* hexagonal La2O3 (No. 164), +2.4% biaxial strain in the (10-10) plane: r2SCAN (remark: without LO-TO splitting) highest Γ-point phonon frequency 437 cm^-1; vs measured: unstrained La2O3 (P-3m1): highest zone-centre phonon 408 cm⁻¹ (single crystal, Raman spectroscopy)
* LaGaSi2 (P-3m1), on the lattice of LaAlSi2: HSE06 (remark: without LO-TO splitting) highest Γ-point phonon frequency 336 cm^-1
* ZnLi2GeTe4 (No. 121): r2SCAN (remark: without LO-TO splitting) highest Γ-point phonon frequency 342 cm^-1
* HgCu2GeS2Te2 (No. 5): PBEsol (remark: without LO-TO splitting) highest Γ-point phonon frequency 331 cm^-1
* Zn3HgSeTe3 (No. 160), at 2 GPa: PBEsol (remark: without LO-TO splitting) highest Γ-point phonon frequency 226 cm^-1
* Ti2Mo (I4/mmm): HSE06 (remark: without LO-TO splitting) highest Γ-point phonon frequency 306 cm^-1
* ErCoZn (Imma): PET-OMat-S (machine-learned potential) (remark: without LO-TO splitting) highest Γ-point phonon frequency 254 cm^-1
* SnPbSSe (No. 160), at 1 GPa: r2SCAN (remark: without LO-TO splitting) highest Γ-point phonon frequency 232 cm^-1